Computed values

Within SCAN, Zn substituting for Li (11-fold site) in Li2Si (space group R-3m) (1 in 16) is found to have a substitution energy of 0.46 eV.
Within GGA-PBE, NiCr2Se4 (space group Fd-3m) (remark: doubtful) is found to have a formation energy of -0.46 eV per atom.
A (001)-oriented surface of tetragonal scheelite BiVO4 (8.7 Å film) was studied in GGA-PBE, where its theoretical band gap equals 1.97 eV.
F substituting for N in ordered Hf0.5Zr0.5N (space group P-6m2) (1 in 18) was studied in DFT-LDA, where its density of states within about 0.4 eV of the Fermi level equals 0.271 states/eV per atom.
Pt substituting for Cu in LiBeIrCu (space group F-43m) (1 in 8) was studied in r2SCAN+rVV10 (remark: doubtful: it includes the strain energy of another functional's geometry), where its substitution energy equals -0.93 eV.
A (001)-oriented surface of E-phase TiNiSi (3.5 Å film) was studied in MACE-MPA-0 (machine-learned potential), where its surface energy equals 2.29 J/m².
Within DFT-LDA, InGaSSe (space group R3m) (remark: without LO-TO splitting) is found to have a highest zone-center phonon frequency of 297 cm⁻¹.
P substituting for Se (site 1 of 2) in Cd3S2Se (space group Cm) (1 in 6) was studied in PET-MAD-S 1.6 (machine-learned potential), where its substitution energy equals 1.99 eV.
An atomically thin sheet of AlB2N3 was studied in revPBE+D3(BJ) (remark: doubtful: the cell and its end members may not have kept one structure), where its energy of mixing from BN and AlN as such sheets equals 123.0 meV/atom.
Within r2SCAN+rVV10, TiSn2S3Se3 (space group R3) (remark: doubtful: the gap is so narrow that the bands may be inverted) is found to have a mean electron effective mass of 0.55 electron masses.
GeSb2Se4 (space group R-3m) was studied in GGA-PBEsol (remark: doubtful), where its density of states within about 0.2 eV of the Fermi level equals 0.346 states/eV per atom.
WMo2S6 (space group Cm) was studied in HSE, where its theoretical smallest direct gap equals 1.474 eV.
The (001) surface of GeSiO4 (space group P21/c) (9.4 Å film) was studied in MACE-MPA-0 (machine-learned potential), where its surface energy equals 1.53 J/m².
The (100) surface of Ta2NbAl9 (space group C2/m) (6.8 Å film) was studied in PET-OMat-S (machine-learned potential), where its surface energy equals 1.69 J/m².
The (110) surface of ScAlN2 (space group P4/mmm) (8.7 Å film) was studied in GGA-PBE, where its ionization potential equals 3.67 eV.
bcc In was studied in GGA-PBEsol, where its volume equals 25.8 Å³ per atom. Experiment gives In (I4/mmm) a volume of 26.02 Å³/atom (diffraction).
Within PET-OMat-S (machine-learned potential), Y2Sc2In2GaN7 (space group Imm2) (remark: doubtful: the cell and its end members may not have kept one structure) is found to have an energy of mixing from Y2Sc2In3N7 and Y2Sc2Ga3N7 in the Imm2 structure of 17.31 meV/atom.
A neutral Mn-on-Nb antisite in TaNbMn4 (space group F-43m) (24-atom cell) was studied in optB88-vdW (remark: doubtful), where its net spin moment of the cell equals 2.333 μB.
Sb substituting for Nb in NbWSe4 (space group P-6m2) (1 in 4) was studied in vdW-DF-cx, where its density of states within about 0.4 eV of the Fermi level equals 0.288 states/eV per atom.
Within SCAN, ordered W0.25Mo0.75S2 (space group P-6m2) is found to have a theoretical widest gap near the Fermi level of 0.893 eV and a theoretical gap between filled and empty levels of 0.893 eV.
Within DFT-LDA, a (10-10) film of Ru (about 9 Å thick) is found to have a density of states within about 0.2 eV of the Fermi level of 1.299 states/eV per atom.
Within DFT-LDA, Li substituting for Ge (next to 3 S) in ordered GeS0.5Se0.5 (space group Pmn2_1) (12.5% Li) is found to have a theoretical widest gap near the Fermi level of 0.276 eV and a theoretical gap between filled and empty levels of 0.000 eV. Measurements on undoped GeS0.5Se0.5 (alloy, Pnma) find a band gap of 1.38 eV (polarised absorption and photoreflectance).
BiSbScFeO6 (space group R3) was studied in GGA-PBEsol, where its net magnetic moment equals 0.50 μB per atom.
Within GGA-PBEsol, a (110)-oriented surface of zincblende GaSb (8.6 Å film) is found to have a theoretical smallest direct gap of 0.961 eV. Experiment gives bulk GaSb (F-43m) a band gap of 0.67 eV (298 K).